First-principles data

r2SCAN+rVV10 run on Cu2SO4 [Fddd] finished: volume = 12 Å^3/atom
DFT-r2SCAN run on MgAu₂Sn₃ [P4̄m2] finished: volume = 24 Å^3/atom
DFT-r2SCAN run on Fr₂CsTe₂ [R3̄m] finished: volume = 55 Å^3/atom
DFT-PBE run on FeWO₄ [P2/c] finished: volume = 13 Å^3/atom [expt.: volume = 11.13 Å³/atom (diffraction)]
DFT-r2SCAN run on MgIn₂Zr₂S₈ [Imm2] finished: volume = 23 Å^3/atom
DFT-r2SCAN run on NaLuO₂ [R3̄m] finished: volume = 13 Å^3/atom
rev-vdW-DF2 run on Ge₂HF₇ [R3m] finished: volume = 16 Å^3/atom
DFT-r2SCAN run on RbFe(CO₃)₂ [P4̄2₁m] finished: volume = 15 Å^3/atom
DFT-r2SCAN run on Rb₅TlO₄ [Cmc2₁] finished: volume = 25 Å^3/atom
r2SCAN+rVV10 run on ZrPtSn [F4̄3m] finished: volume = 21 Å^3/atom
r2SCAN+D3 run on KAgBi₂S₄ [Cmc2₁] finished: volume = 26 Å^3/atom
DFT-PBE run on NaB₂F₇ [P2₁] finished: volume = 17 Å^3/atom
DFT-r2SCAN run on Gd₂PbGe₂ [P4/mbm] finished: volume = 24 Å^3/atom
DFT-r2SCAN run on ScZrGe [I4/mmm] finished: volume = 21 Å^3/atom
DFT-PBE run on PrRu₃Si₂ [P6/mmm] finished: volume = 17 Å^3/atom
DFT-r2SCAN run on SiTeS [R-3] finished: volume = 35 Å^3/atom